Simulation summary

## (11-20) PdLaP surface (space group P6_3/mmc), 6.3 Å thick layer
PET-MAD-S 1.6 (machine-learned potential) results
specific surface energy: 1.33 J/m^2

## Chevrel-phase SnMo6Se8, neutral Mo-site vacancy (VMo), supercell size: 30 atoms
hybrid DFT (HSE06) results
DOS within ~0.4 eV of EF: 0.282 states/eV per atom

## GaCa4P (space group P4/mmm), neutral Ga antisite on the P site (GaP), 24 atoms per supercell, pure elements as reference
hybrid DFT (HSE06) results
remark: doubtful: it includes the strain energy of another functional's geometry
E_f: 2.95 eV

## (100) Ga3V surface (space group I4/mmm), 9.2 Å thick layer
WC results
workfunction: 4.57 eV

## (10-10) Ti2ZrHf6 surface (space group P6/mmm), 12.6 Å thick layer
DFT (PBEsol) results
workfunction: 3.46 eV

## Pd2Ni2ZrHf2As4 (space group Fmm2)
optB88-vdW results
remark: doubtful: it includes the strain energy of another functional's geometry
alloy formation enthalpy from the I-42m parent compounds Hf2ZrNi4As4 and Hf2ZrPd4As4: 7.064 meV per atom

## AlPtY2 (space group P4/mmm)
r2SCAN+D3(BJ)+SOC results
volume: 21.9 Å3/atom

## rocksalt indium arsenide (space group Fm-3m), Cu dopant on an In site (CuIn), substitution level 1/16
optPBE-vdW results
DOS within ~0.4 eV of EF: 0.584 states/eV per atom

## SnTiBa2O6 (space group Pmm2), S dopant on an O site (SO) (site 1 of 5), substitution level 1/24
SevenNet-l3i5 (machine-learned potential) results
substitutional energy: 3.57 eV

## titanium monofluoride, freestanding sheet
HISS results
DOS within ~0.4 eV of EF: 0.235 states/eV per atom

## VSn3Se8 (space group P-3m1)
r2SCAN+D3(BJ) results
DOS within ~0.4 eV of EF: 0.529 states/eV per atom
spin polarization around the Fermi energy: 39.76 %
largest atomic spin magnetic moment: 1.531 μB

## (11-20) Ni2Pt2Co surface (space group R3m), 5.3 Å thick layer
DFT (PBEsol) results
DOS within ~0.2 eV of EF: 1.524 states/eV per atom
spin polarization around the Fermi energy: -65.28 %
largest atomic spin magnetic moment: 2.034 μB

## NbZrSe2Te2 (space group P2/m), neutral Se-site vacancy (VSe), supercell size: 24 atoms
HSE12 results
DOS within ~0.4 eV of EF: 0.277 states/eV per atom

## rubidium hexafluorohafnate (space group P-3m1)
DFT (r2SCAN) results
cell parameter a: 6.084 Å
c-axis length: 4.756 Å
crystal density: 5.048 g/cc
mean NN distance: 2.192 Å
shortest interatomic contact: 1.994 Å
measured: a = 6.14, c = 4.82 Å (hexagonal, powder, X-ray diffraction card)

## VY6O12 (space group R-3), neutral Cu at an interstitial site (Cu_{i}), supercell size: 38 atoms
hybrid DFT (HSE06) results
total spin magnetic moment of the cell: 1 μB
largest atomic spin magnetic moment: 0.719 μB

## C15 Mo2Zr, vanadium dopant on a Zr site, substitution level 1/8
DFT (r2SCAN) results
DOS within ~0.4 eV of EF: 0.603 states/eV per atom

## (100) strontium selenite surface (space group P2_1/m), 16.9 Å thick layer
HSE12 results
electron affinity (EA): 0.70 eV

## AuPd4Ba2Sb3 (space group P-4m2), neutral Sb-site vacancy (VSb) (5-fold site), 30 atoms per supercell, pure elements as reference
PET-MAD-S 1.6 (machine-learned potential) results
E_f: 2.67 eV

## Al6PdLa2 (space group P-3m1)
DFT (PBEsol) results
DOS within ~0.2 eV of EF: 0.601 states/eV per atom
VRH shear modulus G: 38.06 GPa
E_Hill: 98.46 GPa
elastic stiffness constant C11: 126.1 GPa
elastic stiffness constant C12: 45.83 GPa
elastic stiffness constant C13: 64.52 GPa

## V3As2 (space group P4/m)
DFT (r2SCAN) results
remark: doubtful
cell parameter a: 9.533 Å
c-axis length: 3.317 Å
measured: a = 9.413, c = 3.336 Å (diffraction)

## In6AsSb5 (space group P1), Ga dopant on an In site (GaIn) (site 3 of 6), substitution level 1/18
BEEF-vdW results
remark: doubtful: it includes the strain energy of another functional's geometry
substitutional energy: -0.12 eV

## (100) V3C surface (space group Pmmn), 10.4 Å thick layer
DFT (r2SCAN) results
mean NN distance: 1.987 Å
film thickness measured between the outermost atomic centers: 8.660 Å
shortest interatomic contact: 1.949 Å

## MgLiFrTe2 (space group I-4m2)
DFT (PBEsol) results
lowest optical phonon frequency at Γ (imaginary shown as negative): 43.46 cm^-1

## V2Mo2STe7 (space group P3m1)
DFT-LDA results
DOS within ~0.4 eV of EF: 0.434 states/eV per atom
spin polarization around the Fermi energy: -10.69 %
largest atomic spin magnetic moment: 1.162 μB